CdMg2Li9O3 [P-3m1] by r²SCAN (remark: doubtful) -> lattice constant a 5.770 Å, lattice constant c 7.057 Å, mean distance from the Cd site to its 12 nearest neighbours 2.856 Å
Ra2SH2 [I4/mmm] by r²SCAN -> lattice constant a 4.205 Å, lattice constant c 14.26 Å, density 6.403 g/cm³, mean distance to the nearest neighbour 2.871 Å
C20H19NO4 [P-1], -1.2% equibiaxial strain in (010) by rVV10 -> lattice constant a 9.134 Å, lattice constant b 10.02 Å, lattice constant c 10.69 Å, density 1.376 g/cm³, mean distance to the nearest neighbour 1.157 Å, shortest distance from N to its first shell of neighbours 1.029 Å
BiZnAg [C2/m] by r²SCAN -> lattice constant a 8.116 Å, lattice constant b 4.591 Å, lattice constant c 8.139 Å, density 9.297 g/cm³, mean distance to the nearest neighbour 2.755 Å, β of the conventional cell 115.8 °
InMn5 [Cmmm], +1% axial strain in the [010] direction by GGA-PBEsol -> lattice constant a 3.818 Å, lattice constant b 10.18 Å, lattice constant c 3.812 Å, density 8.731 g/cm³, mean distance to the nearest neighbour 2.418 Å, shortest distance from Mn to its first shell of neighbours 2.276 Å
In3BN2P2 [P3m1] by r²SCAN -> lattice constant a 3.591 Å, lattice constant c 12.22 Å, density 5.415 g/cm³, mean distance to the nearest neighbour 2.047 Å, shortest distance from In to its first shell of neighbours 2.130 Å, longest distance from In to its first shell of neighbours 2.204 Å
Al2CuS3I [Cm] by HSE -> lattice constant a 12.74 Å, lattice constant b 3.734 Å, lattice constant c 6.764 Å, density 3.567 g/cm³, mean distance to the nearest neighbour 2.306 Å, β of the conventional cell 99.77 °
Ba5ZnCd5 [Amm2], +1% biaxial strain in the (001) plane by r²SCAN -> lattice constant a 11.67 Å, lattice constant b 6.346 Å, lattice constant c 10.66 Å, density 5.529 g/cm³, mean distance to the nearest neighbour 3.277 Å, shortest distance from Zn to its first shell of neighbours 2.836 Å
PtNiTa [C2/m], at a pressure of 4.5 GPa by r²SCAN -> lattice constant a 4.670 Å, lattice constant b 8.198 Å, lattice constant c 9.087 Å, density 16.60 g/cm³, mean distance to the nearest neighbour 2.571 Å, shortest distance from Ta to its first shell of neighbours 2.494 Å
In3Te4 [R-3m], +1.5% axial strain in the [0001] direction by r2SCAN+D3(BJ) -> lattice constant a 4.261 Å, lattice constant c 41.87 Å, density 6.470 g/cm³, mean distance to the nearest neighbour 2.933 Å, shortest distance from In to its first shell of neighbours 2.863 Å, longest distance from In to its first shell of neighbours 3.214 Å; vs measured: unstrained In3Te4 (hR7, R-3m): a = 4.27, c = 40.9 Å
HfAgCuRb2Te4 [C222], at a pressure of 3 GPa by HSE -> lattice constant a 6.293 Å, lattice constant b 14.30 Å, lattice constant c 6.115 Å, density 6.222 g/cm³, mean distance to the nearest neighbour 2.868 Å, shortest distance from Te to its first shell of neighbours 2.616 Å
CH7N7O4 [Pc] by HSE06+D3 -> lattice constant a 3.481 Å, lattice constant b 7.284 Å, lattice constant c 13.75 Å, density 1.730 g/cm³, mean distance to the nearest neighbour 1.114 Å, β of the conventional cell 94.10 °; vs measured: a = 3.599 Å (single crystal, 293 K, single-crystal X-ray diffraction, on the paper's own axes)
trifluoroiodomethane [Cmc21], -1.5% equibiaxial strain in (010) by HSE06+D3 -> lattice constant a 7.968 Å, lattice constant b 10.84 Å, lattice constant c 4.847 Å, density 3.109 g/cm³, mean distance to the nearest neighbour 1.495 Å, shortest distance from C to its first shell of neighbours 1.334 Å
V2HfC2 [R-3m] by r²SCAN -> lattice constant a 3.051 Å, lattice constant c 21.55 Å, density 8.727 g/cm³, mean distance to the nearest neighbour 2.087 Å, shortest distance from V to its first shell of neighbours 2.037 Å, longest distance from V to its first shell of neighbours 2.037 Å
Ga2AlNi3 [P4/mmm], at a pressure of 2.5 GPa by r²SCAN -> lattice constant a 2.868 Å, lattice constant c 8.531 Å, density 8.106 g/cm³, mean distance to the nearest neighbour 2.474 Å, mean distance from the Ga site to its 8 nearest neighbours 2.480 Å
Pt5Mn3 [P2/m] by r²SCAN -> lattice constant a 5.489 Å, lattice constant b 3.951 Å, lattice constant c 5.494 Å, density 15.90 g/cm³, mean distance to the nearest neighbour 2.713 Å, β of the conventional cell 91.29 °
Sn5Ge3O8 [P4mm] by r2SCAN+rVV10 -> lattice constant a 3.713 Å, lattice constant c 18.39 Å, density 6.152 g/cm³, mean distance to the nearest neighbour 2.143 Å, shortest distance from Sn to its first shell of neighbours 2.197 Å, longest distance from Sn to its first shell of neighbours 2.204 Å
Au2Ca5 [C2/c], -1.2% axial strain in the [010] direction by r²SCAN -> lattice constant a 16.88 Å, lattice constant b 6.831 Å, lattice constant c 7.765 Å, density 4.448 g/cm³, mean distance to the nearest neighbour 3.013 Å, shortest distance from Au to its first shell of neighbours 2.981 Å; vs measured: Au2Ca5 (C2/c): a = 16.857, b = 6.809, c = 7.746 Å (diffraction, on the paper's own axes)
CrCs2ClBr5 [I4mm], ISPIN = 1 by GGA-PBEsol -> lattice constant a 7.318 Å, lattice constant c 10.53 Å, density 4.435 g/cm³, mean distance to the nearest neighbour 2.673 Å
AlBiF6 [R-3] by r²SCAN -> lattice constant a 5.161 Å, lattice constant c 14.21 Å, density 5.316 g/cm³, mean distance to the nearest neighbour 1.867 Å
ZrMo3Se2Te6 [P3m1] by r2SCAN+rVV10 -> lattice constant a 3.578 Å, lattice constant c 27.77 Å, density 7.024 g/cm³, mean distance to the nearest neighbour 2.705 Å
AuAg2K3As2 [C2/m] by HSE -> lattice constant a 10.72 Å, lattice constant b 6.015 Å, lattice constant c 8.030 Å, density 4.966 g/cm³, mean distance to the nearest neighbour 2.889 Å
MoTaS2Se2, two-dimensional (2D) nanosheet, uniaxial strain of +4% parallel to the shortest primitive vector by r²SCAN -> lattice constant a 3.475 Å, lattice constant b 5.732 Å, mean distance to the nearest neighbour 2.473 Å, height between the outermost atoms 3.175 Å, shortest distance from Mo to its first shell of neighbours 2.416 Å, longest distance from Mo to its first shell of neighbours 2.570 Å
Sc2Ni6B [Fm-3m] by r²SCAN -> lattice constant a 7.510 Å, density 7.101 g/cm³, mean distance to the nearest neighbour 2.117 Å, shortest distance from Sc to its first shell of neighbours 2.657 Å, longest distance from Sc to its first shell of neighbours 2.657 Å
Ga2In3P4As [I-4m2], at a pressure of 3 GPa by HSE -> lattice constant a 4.012 Å, lattice constant c 28.65 Å, density 4.917 g/cm³, mean distance to the nearest neighbour 2.435 Å, shortest distance from As to its first shell of neighbours 2.562 Å, longest distance from As to its first shell of neighbours 2.562 Å
Hf3Rh5 [Pbam] by r²SCAN -> lattice constant a 5.581 Å, lattice constant b 10.83 Å, lattice constant c 4.267 Å, density 13.52 g/cm³, mean distance to the nearest neighbour 2.676 Å; vs measured: a = 5.58, b = 10.73, c = 4.25 Å (diffraction, on the paper's own axes)
In2Au3Ag3 [C2] by r²SCAN -> lattice constant a 5.992 Å, lattice constant b 16.41 Å, lattice constant c 5.980 Å, density 12.93 g/cm³, mean distance to the nearest neighbour 2.909 Å, β of the conventional cell 91.18 °
Fe5CoPd2Ni2 [P4/mmm], -1% biaxial strain in the (001) plane by GGA-PBEsol -> lattice constant a 2.572 Å, lattice constant c 17.73 Å, density 9.466 g/cm³, mean distance to the nearest neighbour 2.499 Å, shortest distance from Fe to its first shell of neighbours 2.449 Å, longest distance from Fe to its first shell of neighbours 2.649 Å
ZnNiY2 [P4/mmm] by r²SCAN -> lattice constant a 3.457 Å, lattice constant c 6.974 Å, density 6.014 g/cm³, mean distance to the nearest neighbour 2.971 Å
Fe4Sr2GeP3 [Amm2] by r²SCAN -> lattice constant a 5.478 Å, lattice constant b 5.479 Å, lattice constant c 11.07 Å, density 5.639 g/cm³, mean distance to the nearest neighbour 2.388 Å, shortest distance from Ge to its first shell of neighbours 2.311 Å
manganese selenate [Cmcm], -1.5% equibiaxial strain in (001) by r²SCAN -> lattice constant a 5.490 Å, lattice constant b 8.226 Å, lattice constant c 6.890 Å, density 4.224 g/cm³, mean distance to the nearest neighbour 1.725 Å, shortest distance from O to its first shell of neighbours 1.638 Å; vs measured: unstrained MnSeO4 (α, NiSO4 type, Cmcm): density = 4.311 g/cm³ (X-ray density)
C2F3N [P21/c], at 1.5 GPa by r2SCAN+D3(BJ) -> lattice constant a 4.237 Å, lattice constant b 9.053 Å, lattice constant c 7.919 Å, density 2.079 g/cm³, mean distance to the nearest neighbour 1.268 Å